DFT results

DFT-r2SCAN gives rorisite (CaFCl) (space group #129) an atomic volume of 17.1 A^3/atom. Experiment gives it a volume of 17.23 Å³/atom (diffraction). vdW-DF2 predicts that 1T-TiTe2 (space group P-3m1) (+1% uniaxial strain along [11-20]) has an atomic volume of 31.4 A^3/atom. In the lab, unstrained TiTe2 (P-3m1) shows a volume of 26.76 Å³/atom (diffraction). SevenNet-l3i5 (machine-learned potential) predicts that Cu2Se (space group Cmcm) has an atomic volume of 18.5 A^3/atom. As measured, Cu2Se (F-43m) has a volume of 16.60 Å³/atom (diffraction). DFT-PBEsol gives Cu3Ni2AgIn2 (space group R3m) an atomic volume of 13.9 A^3/atom. DFT-HSE06 predicts that Pb2HfZrF12 (space group C222) has an atomic volume of 14.2 A^3/atom. DFT-HSE06 gives TiAl2 (space group Cmmm) an atomic volume of 15.7 A^3/atom. Experiment gives it a volume of 16.09 Å³/atom (diffraction). PET-MAD-S 1.6 (machine-learned potential) gives ordered Ba0.75Sr0.25Mg (space group #123) an atomic volume of 40.8 A^3/atom. DFT-PBEsol gives BaLaMn2S5 (space group #123) (under 4 GPa pressure) an atomic volume of 19.7 A^3/atom. DFT-PBEsol predicts that Ag3BiSe4 (space group #25) has an atomic volume of 27.4 A^3/atom. r²SCAN+D3(BJ) predicts that ScS2 (space group #12) has an atomic volume of 19.3 A^3/atom. rVV10 predicts that C4H10N2O4 (space group #19) has an atomic volume of 7.9 A^3/atom. Experiment gives it a volume of 8.11 Å³/atom (diffraction). MS0 gives indium(II) sulfide (space group #221) an atomic volume of 20.6 A^3/atom. Experimentally, InS (Pnnm) has a volume of 23.29 Å³/atom (diffraction). DFT-PBEsol predicts that Nb2AlMo (space group #225) has an atomic volume of 16.4 A^3/atom. rVV10 predicts that C4H2N2O4 (space group P21/c) (at 4.5 GPa) has an atomic volume of 8.6 A^3/atom. DFT-PBEsol gives W3CrO12 (space group #8) ((001) in-plane biaxial strain of +2%) an atomic volume of 13.9 A^3/atom. DFT-r2SCAN predicts that Nb4WB6 (space group #65) has an atomic volume of 10.6 A^3/atom. MACE-MPA-0 (machine-learned potential) predicts that CdVO3 (space group #140) has an atomic volume of 11.3 A^3/atom. Experimentally, CdVO3 (Pnma) has a volume of 13.39 Å³/atom (diffraction). r²SCAN+D3(BJ) gives ordered W0.5Mo0.5S0.5SeTe0.5 (space group #156) ((0001) in-plane biaxial strain of +1%) an atomic volume of 21.3 A^3/atom. DFT-PBEsol predicts that TaMnPd6 (space group #123) has an atomic volume of 14.7 A^3/atom. HSEsol gives Nb2WGe2 (space group P4/mbm) an atomic volume of 15.7 A^3/atom. PET-OMat-S+D3(BJ) (machine-learned potential) predicts that chalcopyrite zinc silicon diarsenide ((110) in-plane biaxial strain of -1.2%) has an atomic volume of 21.0 A^3/atom. rSCAN predicts that RaAgSF (space group P4/nmm) has an atomic volume of 22.3 A^3/atom. BEEF-vdW predicts that Cs2KWBrCl5 (space group #107) has an atomic volume of 34.2 A^3/atom. DFT-HSE06 predicts that CsTlZn2P2 (space group #164) has an atomic volume of 26.4 A^3/atom. OFR2 predicts that MgIr2Sn2 (space group P-3m1) has an atomic volume of 18.6 A^3/atom. DFT (LDA) gives KInBiH (space group #156) an atomic volume of 26.5 A^3/atom. r²SCAN+D3(BJ) predicts that HfSSe (space group #12) (under 3 GPa pressure) has an atomic volume of 22.1 A^3/atom. r²SCAN+rVV10 gives MnFePtNi5 (space group #38) an atomic volume of 11.6 A^3/atom. rev-vdW-DF2 gives ordered TiCl1.5Br1.5 (space group #38) ((010) in-plane biaxial strain of +3%) an atomic volume of 27.0 A^3/atom. DFT-r2SCAN gives HfTi4N (space group #15) ((010) in-plane biaxial strain of +2.4%) an atomic volume of 16.3 A^3/atom. DFT-PBEsol gives MoCoNi2Si5 (space group #44) ((100) in-plane biaxial strain of -1%) an atomic volume of 13.1 A^3/atom. DFT-PBEsol gives lanthanum zirconium oxide (space group #12) ((001) in-plane biaxial strain of +3%) an atomic volume of 18.2 A^3/atom. In the lab, unstrained La2Zr2O7 (Fd-3m) shows a volume of 14.26 Å³/atom (diffraction).